Calculated properties

CoNi2Pt (P2/m, #10) was studied in MACE-MPA-0 (machine-learned potential), where its cell volume per atom equals 12 Å^3/atom. Within WC, O5RuW (Amm2, #38) (under biaxial strain of -0.75% in the (100) plane) is found to have an electronic density of states at the Fermi level N(EF) of 0.250 states/eV per atom. nickel monosilicide (Pmmn, #59) was studied in PBE, where its DOS near EF (about ±0.2 eV) equals 0.288 states/eV per atom, its average vF equals 5.779 10⁵ m/s and its energy per atom referenced to the P213 structure equals -48.88 meV/atom. HfN8Si5 (Pm, #6) was studied in vdW-DF-cx, where its hole conductivity effective mass (directional harmonic mean) equals 1.184 m0. Within PBE, Cu3VSe2S2 (Cmm2) (-1.2% biaxial strain in the (010) plane) is found to have a hole conductivity effective mass (directional harmonic mean) of 0.627 m0, an energy relative to the unstrained structure of 1.658 meV/atom and a half-trace of the in-plane stress tensor (compression negative) of -0.937 GPa. Within PBEsol, AlBiO3 (I4/mcm, #140) is found to have an E_f of -2.2 eV/atom. BiIO2Sr (Cmcm, #63) was studied in PBE, where its calculated energy gap equals 2.9 eV. Within HSE06, cubic SrTiO3 (Pm-3m) (at 4.5 GPa) is found to have a calculated direct gap Eg,dir of 3.753 eV. When SrTiO3 (cubic perovskite, Pm-3m) at ambient pressure is measured, the smallest direct gap is 3.75 eV. A 2D form of BiSbSe3 was studied in PBE (remark: doubtful), where its E_vac − E_CBM equals 5.1 eV. Within PBE, HfNi2V (P4/mmm, #123) is found to have an electronic density of states at the Fermi level N(EF) of 1.389 states/eV per atom and an average vF of 2.479 10⁵ m/s. Ge3Si (Pmn21) (-0.75% uniaxial strain along [001]) was studied in HSE06, where its calculated direct gap Eg,dir equals 0.772 eV. Within r2SCAN, rock-salt CdS (Fm-3m) (+4.5% biaxial strain in the (001) plane, other dimensions held) is found to have an energy relative to the unstrained structure of 39.34 meV/atom and a half-trace of the in-plane stress tensor (compression negative) of 6.376 GPa. SnPbSi6 (R3m) (on the lattice of SnGeSi6) was studied in PBE, where its incompressibility equals 79 GPa. Within PET-OMAD-S (machine-learned potential), SbTeI (P21/c) (remark: doubtful: it includes the strain energy of another functional's geometry) is found to have an E_f of -0.3 eV/atom. Experiment gives SbTeI (C2/m) a formation enthalpy of -55.9 kJ/mol (at 298 K, by electromotive force measurements). Within LDA, In2GaPSb2 (Imm2) (remark: without LO-TO splitting) is found to have a top zone-centre optical mode of 312 cm-1. Within PBE, Fe9TaV2 (P4/mmm, #123) is found to have a largest on-site spin moment of 2.450 Bohr magnetons.